compound	symmetry	case	method	remark	result	observed
Cu	Fm-3m	+1.6% (001) biaxial strain	RPBE	-	average DOS within approximately ±0.2 eV of the Fermi level 0.301 states/eV per atom; Fermi-surface average of v_F 11.16 10⁵ m/s; isotropically averaged Drude plasma energy 8.930 eV; basal-plane Drude plasma energy ħω_p 8.945 eV; free-carrier plasma energy in the c direction 8.899 eV; bulk resistivity × MFP, directional mean 6.980 10⁻¹⁶ Ω m²	unstrained Cu (Fm-3m): plasma energy = 9 eV (approximate, Drude plasma energy)
rock-salt RbBr	-	-	DFT (LDA)	-	G_Hill 8.19 GPa; Young's modulus E in the Hill approximation 21.42 GPa; elastic constant C11 46.62 GPa; elastic constant C12 4.57 GPa; elastic constant C44 3.82 GPa; maximum phonon frequency at Γ (simulation cell) 105.5 cm-1	shear modulus = 6.5 GPa (polycrystal, 298 K), Young's modulus = 17 GPa (polycrystal, 298 K), C11 = 38.63 GPa (4.2 K), C12 = 5 GPa (cubic, single crystal, 300 K), C44 = 3.88 GPa (single crystal, 300 K)
InTe-II	-	under 6 GPa	DFT-PBEsol	-	cell parameter a 5.966 Å; mass density 7.582 g/cm³; nearest-neighbor distance averaged over all atoms 2.983 Å; distance from indium to the closest atom in its first coordination shell 2.983 Å; distance from indium to the furthest atom in its first coordination sphere 2.983 Å; volume strain ε_V -9.122 %	InTe (NaCl type, Fm-3m): a = 6.154 Å (metastable, retained from high pressure, X-ray powder diffraction); InTe (tetragonal, I4/mcm) at ambient pressure: density = 6.29 g/cm³
BaGe	Cmcm	-	DFT-PBEsol	-	average DOS within approximately ±0.2 eV of the Fermi level 0.330 states/eV per atom; G_Hill 18.47 GPa; Young's modulus E in the Hill approximation 46.79 GPa; Poisson's ratio ν_H in the Hill approximation 0.267; polycrystalline P-wave velocity 3.248 km/s; polycrystalline transverse sound velocity 1.833 km/s	-
CsCl-type CsBr	-	-	DFT (LDA)	-	Poisson's ratio ν_H in the Hill approximation 0.258; polycrystalline P-wave velocity 2.750 km/s; polycrystalline transverse sound velocity 1.570 km/s; Debye temperature (elastic) 157.8 K	Poisson's ratio = 0.263 (CsCl type, single crystal, 286 K, Hill average of single-crystal constants, ultrasonic pulse), longitudinal speed of sound = 2.464 km/s (CsCl structure, polycrystal, derived from elastic constants and density, VRH average), transverse speed of sound = 1.408 km/s (CsCl type, single crystal, 298 K, Hill average of single-crystal constants, ultrasonic pulse), Debye temperature = 136 K (from elastic constants)
Heusler LiPd2Ge	Fm-3m	-1% uniaxial strain along [001]	PET-MAD-S 1.6 (machine-learned potential)	without LO-TO splitting	highest Γ-point phonon frequency 395 cm-1	-
RuIrCuAl	P4mm	-	PET-OMat-S (machine-learned potential)	-	elastic constant C44 153.1 GPa; Poisson's ratio ν_H in the Hill approximation 0.323; polycrystalline P-wave velocity 5.037 km/s; polycrystalline transverse sound velocity 2.576 km/s; Debye temperature (elastic) 361.3 K	-
Nb2MoB6	R-3m	-	DFT-PBE	-	polycrystalline P-wave velocity 8.780 km/s; polycrystalline transverse sound velocity 5.184 km/s; Debye temperature (elastic) 818.9 K	-
wurtzite ZnS	P6_3mc	-	GW (G0W0 from PBE)	-	computed bandgap energy 3.44 eV	band gap = 3.89 eV (2H)
MoTaNbC3	I4mm	-	DFT-PBEsol	-	E_f -0.42 eV/atom	-
WMoC2	P-6m2	-	DFT-r2SCAN	-	average DOS within approximately ±0.2 eV of the Fermi level 0.165 states/eV per atom; Fermi-surface average of v_F 5.530 10⁵ m/s; isotropically averaged Drude plasma energy 3.667 eV; basal-plane Drude plasma energy ħω_p 3.807 eV; free-carrier plasma energy in the c direction 3.369 eV; bulk resistivity × MFP, directional mean 21.26 10⁻¹⁶ Ω m²	-
NaCl-type CaTe	-	-1% (111) biaxial strain	DFT-PBEsol	-	atomic volume 30.8 A^3/atom	unstrained CaTe (Fm-3m): volume = 31.93 Å³/atom (diffraction)
Zn2SeTe	P-4m2	-	DFT-PBEsol	-	atomic volume 25.1 A^3/atom	-
hexagonal ZnSe	-	-	DFT-PBE	-	atomic volume 23.5 A^3/atom	volume = 22.39 Å³/atom (diffraction)
HfTiH4	P4/mmm	-	DFT-PBEsol	-	average DOS within approximately ±0.4 eV of the Fermi level 0.307 states/eV per atom; G_Hill 35.42 GPa; Young's modulus E in the Hill approximation 98.62 GPa; maximum phonon frequency at Γ (simulation cell) 1397 cm-1; enthalpy of mixing ΔH_mix from the I4/mmm end members TiH2 and HfH2 2.609 meV per atom; Poisson's ratio ν_H in the Hill approximation 0.392	-
CaMg2Bi2	P-3m1	-	PET-OMAD-S (machine-learned potential)	without LO-TO splitting	highest Γ-point phonon frequency 231 cm-1	-